Within DFT (PBEsol), MnSbO2I (space group P21/m) (on the lattice of CdSbO2I) is found to have a magnetic moment of 1.00 μB per atom. Within MS-PBEl, Sr₂Au₂NiO₂Se₂ (space group I4/mmm, no. 139) is found to have a magnetic moment of 0.15 μB per atom. CrFeCoPb (space group F-43m) (on the lattice of CrFeCoGe) was studied in HISS, where its magnetic moment equals 1.75 μB per atom. Within rVV10, ZrTiZn4 (space group F-43m) (+2.25% biaxial strain in the (001) plane) is found to have a magnetic moment of 0.34 μB per atom. WCo₅ (space group P-62m, no. 189) was studied in hybrid DFT (HSE06) (remark: doubtful: the cell isn't fully relaxed), where its magnetic moment equals 1.49 μB per atom. TaNiCo₄ (space group F-43m, no. 216) was studied in DFT (r2SCAN), where its magnetic moment equals 1.04 μB per atom. Ta2MoVS8 (space group Pmm2) was studied in HSE06+D3(BJ), where its magnetic moment equals 0.17 μB per atom. SnFe₃Ge₂ (space group P6/mmm, no. 191) (-1.5% uniaxial deformation along [11-20]) was studied in DFT (r2SCAN), where its magnetic moment equals 1.09 μB per atom. θ-MnN was studied in EV93, where its magnetic moment equals 0.00 μB per atom. CuCrO2 (space group Cmcm) (at 6 GPa) was studied in AM05+U, where its magnetic moment equals 0.00 μB per atom. Within DFT (r2SCAN), TbRu₂B₂ (space group I4/mmm, no. 139) is found to have a magnetic moment of 1.24 μB per atom. Within r2SCAN+rVV10, FeCoGe₄ (space group Cmmm, no. 65) is found to have a magnetic moment of 0.17 μB per atom. Within B3LYP, KCoO₂ (space group P4/nmm, no. 129) ((001) in-plane biaxial strain of +2%, no out-of-plane cell relaxation) (remark: not the ground state) is found to have a magnetic moment of 1.00 μB per atom. Within r2SCAN+SOC, LaEr₂Ga (space group P4/mmm, no. 123) is found to have a magnetic moment of 1.46 μB per atom. Sc₂Co₂MnFeGe₄ (space group C222, no. 21) was studied in SCAN (remark: not the ground state), where its magnetic moment equals 0.87 μB per atom. Within DFT (PBEsol), WNi₄ (space group I4/mmm, no. 139) is found to have a magnetic moment of 0.20 μB per atom. Within PBEsol+SOC, Ni₅In (space group P-62m, no. 189) is found to have a magnetic moment of 0.22 μB per atom. When Mn2FeGa (tetragonal Heusler (D0_22-type), I4/mmm) is measured, the saturation moment per atom is 0.1775 μB (5 K, magnetometry). cubic Mn₂FeGa was studied in PBEsol+SOC, where its magnetic moment equals 1.60 μB per atom. Within DFT (r2SCAN), MnIr₅ (space group P2/m, no. 10) is found to have a magnetic moment of 0.34 μB per atom. Within r2SCAN+SOC, YFe₂GeSi (space group I4mm, no. 107) (remark: doubtful: the cells may be in different spin or electronic states, so their differences needn't come from the stated change) is found to have a magnetic moment of 0.33 μB per atom. Within PBEsol+U, NiNb2O6 (space group C2/m) is found to have a magnetic moment of 0.22 μB per atom. Within r2SCAN+rVV10, W₃Fe₅ (space group P4/mmm, no. 123) is found to have a magnetic moment of 1.30 μB per atom. Within DFT-LDA, MnAl (space group Pm-3m) (+1.6% biaxial strain in the (110) plane) is found to have a magnetic moment of 0.90 μB per atom. MgCoGa (space group I4mm, no. 107) (lattice fixed to that of MgRuGa) was studied in DFT (r2SCAN), where its magnetic moment equals 0.30 μB per atom.